Calculated properties

| crystal | symmetry | case | expt. | theory | calculated band-gap energy [eV] |
|---|---|---|---|---|---|
| Ca2Sc3O6 | C2/m, #12 | - | - | r2SCAN | 0.0 |
| wurtzite GaP | P63mc | - | GaP (P63mc): band gap = 2.19 eV (nanostructure, film, 10 K, photoluminescence excitation) | r2SCAN | 1.7 |
| IrSn2 | Fm-3m | -1.5% biaxial strain in the (110) plane | unstrained IrSn2 (Fm-3m): band gap = 0 eV (a metal, no gap) | HSE06 | 0.0 |
| C6H4BrNO3 | P21/c | - | - | r²SCAN+D3(BJ) | 1.7 |
| BAlAs2 | P3m1, #156 | - | - | r²SCAN0+SOC | 1.4 |
| YZnAsO | P4/nmm, #129 | - | band gap = 1.9 eV (optical) | LDA+SOC | 1.1 |
| C8H18N2Te4 | C2/m, #12 | - | - | HSE06+D3(BJ) | 1.3 |
| Ni4Au3 | I4/mmm | no spin | - | HSE06 | 0.0 |
| ditungsten trinitride | P63/mmc, #194 | +1.2% uniaxial strain along [0001] | - | HISS+SOC | 0.0 |
| rock-salt YN | Fm-3m | -1.5% biaxial strain in the (111) plane, other dimensions held | unstrained YN (Fm-3m): band gap = 1.5 eV | r2SCAN | 0.5 |
| gallium(III) telluride | P61, #169 | - | Ga2Te3 (defect zincblende, F-43m): band gap = 1.35 eV | HSE06 | 1.4 |
| In4AsSb3 | R3m, #160 | - | - | PBEsol | 0.0 |
| TaRh | P4/nmm, #129 | - | TaRh (phase not stated): band gap = 0 eV (a metal, no gap) | r²SCAN+SOC | 0.0 |
| Ta2Se3 | P21/m, #11 | -3% biaxial strain in the (001) plane | - | HISS | 0.0 |
| SrAg2SnS4 | I222, #23 | -1.6% uniaxial strain along [010] | - | HSE06 | 1.2 |
| scandium arsenide | P63/mmc, #194 | - | ScAs (Fm-3m): band gap = 0 eV (metallic, no gap) | PBEsol | 0.0 |
| HfZr2Pt4Ge4 | Immm, #71 | at 6 GPa | - | r2SCAN | 0.0 |
| CaNiF6 | R-3, #148 | - | - | HSE06 | 4.3 |
| Fe2CoMn3 | P2/m, #10 | at 4 GPa | - | PBEsol | 0.0 |
| In2AlGaS4 | P1, #1 | - | - | LDA | 0.3 |
| BSeS | P-1, #2 | - | - | vdW-DF2 | 1.4 |
| cubic SRO | Pm-3m, #221 | - | SrRuO3 (Pnma): band gap = 0 eV (a metal, no gap) | LDA | 0.0 |
| Mg2Zn4SSe5 | Cm, #8 | - | - | HSE06 | 2.8 |
| Au2CdGeS4 | I-42m, #121 | on the lattice of Ag2CdGeS4 | - | r2SCAN | 0.0 |